First-principles data

Q: What does r²SCAN+rVV10 give for bismuth disulfide (BiS2) (space group P2_1/c)?
A: The theoretical bandgap energy is 0.90 eV.
Experimentally, BiS2 (C2/m) has an optical gap of 1.1 eV (at an unstated temperature, by UV-Vis-NIR spectroscopy).

Task: estimate the DFT (PBEsol) result for LaCo4Ru(011) (space group Cmmm).
Answer: surface energy per unit area 2.03 J m⁻²

Task: estimate the r2SCAN meta-GGA result for BaWF8 (space group P2_1/c).
Answer: mean atomic volume 15.1 A^3/atom

Q: What does r2SCAN meta-GGA give for Hf2TiNbGa2 (space group P42/mmc)?
A: The formation enthalpy is -0.45 eV atom⁻¹.

Q: What does r²SCAN+U give for La3Ni2IrO9 (space group C2/c)?
A: The formation enthalpy is -2.49 eV atom⁻¹.

Task: estimate the r2SCAN meta-GGA result for Fe3Co2Ni (space group P4/mmm).
Answer: formation enthalpy -0.13 eV atom⁻¹

Q: What does r²SCAN+U give for YCoB2O6 (space group Pbcn)?
A: The mean atomic volume is 9.0 A^3/atom.

Task: estimate the r²SCAN+U result for LiNi2O4 (space group Imma).
Answer: maximum on-site magnetic moment 0.95 μ_B, magnetisation μ0M 0.18 T and E(lowest non-FM order) − E(FM) 3.4 meV per magnetic atom

Q: What does r2SCAN meta-GGA give for Y3N (space group P6_3/mcm)?
A: The formation enthalpy is -0.88 eV atom⁻¹.

Q: What does r2SCAN meta-GGA give for KTlBiF6(031) (space group Pmmm)?
A: The surface energy per unit area is 0.25 J m⁻².

Task: estimate the r²SCAN+rVV10 result for HfMoO5 (space group P2_1/c) (no spin).
Answer: formation enthalpy -2.78 eV atom⁻¹

Task: estimate the r²SCAN+rVV10 result for Ga2GeSb (space group Pm).
Answer: formation enthalpy -0.06 eV atom⁻¹